trigonal TiCuAl$_{3}$ (space group P3m1) | hybrid DFT (HSE06) | volume: 16.5 Å³/atom
monoclinic Mg$_{2}$Zn$_{2}$S$_{3}$Se (space group Pm), uniaxial strain ε = +1.6% along [010] | DFT (r2SCAN) | lowest optical phonon at the zone centre (negative if imaginary): 67.86 cm⁻¹ | mean electronic relative permittivity: 4.703 | long-wavelength refractive index (mean over directions): 2.168
tetragonal AgRhPt$_{2}$Al$_{4}$ (space group P4mm) | DFT (r2SCAN) | density of states within about 0.2 eV of the Fermi level: 0.329 states/eV per atom
Hf2Ti3Pt (space group R-3m) | HSEsol (remark: without LO-TO splitting) | highest zone-center phonon frequency: 383 cm-1
monoclinic TeO$_{2}$ (tellurium dioxide) (space group C2), under an applied pressure of 6 GPa | hybrid DFT (HSE06) | calculated band gap: 4.10 eV; vs experimental value: TeO2 (P43212) at ambient pressure: band gap = 3.69 eV (powder, 295 K, diffuse reflectance)
trigonal GaB$_{2}$As$_{2}$Sb (space group P3m1) | DFT (r2SCAN) | volume: 18.1 Å³/atom
hexagonal BaAuSn (space group P6$_{3}$/mmc), ε$_{biax}$ = +1.5% in the (11-20) plane | DFT (r2SCAN) | volume: 32.5 Å³/atom
Ca2SnTe3 (space group Immm) | MS0 | calculated band gap: 1.12 eV
tetragonal LaCoBN (space group P4/nmm) | hybrid DFT (HSE06) | volume: 12.6 Å³/atom
CdSn2As2 (space group R-3m) | rev-vdW-DF2 | calculated band gap: 0.00 eV
rhombohedral ZnSnSe$_{3}$ (space group R-3) | SevenNet-0 (machine-learned potential) | elastic constant C44: 1.87 GPa | Poisson's ratio (Hill average): 0.300
tetragonal ScAl$_{5}$N$_{6}$ (space group P-4m2), ε$_{biax}$ = +0.8% in the (110) plane | DFT (r2SCAN) | energy relative to the unstrained cell: 1.038 meV/atom | mean in-plane stress, positive in tension: 1.998 GPa
rhombohedral SnGeSi$_{3}$ (space group R3m) | mBEEF | calculated smallest direct gap: 0.194 eV
triclinic Y$_{3}$Zr$_{3}$Sb$_{2}$As$_{4}$ (space group P-1) | vdW-DF3-opt1 | density of states within about 0.4 eV of the Fermi level: 0.438 states/eV per atom
tetragonal NiAu$_{3}$ (space group P4/mmm), ε$_{biax}$ = -3% in the (001) plane | DFT (r2SCAN) | strain normal to the (001) plane: 5.676 %
B6P2AsSb3 (space group P3m1) | DFT (PBEsol) | shear modulus (Hill average): 100.9 GPa | Young's modulus (Hill average): 238.3 GPa | elastic constant C11: 261.4 GPa | elastic constant C12: 63.07 GPa | elastic constant C13: 41.30 GPa | elastic constant C33: 307.8 GPa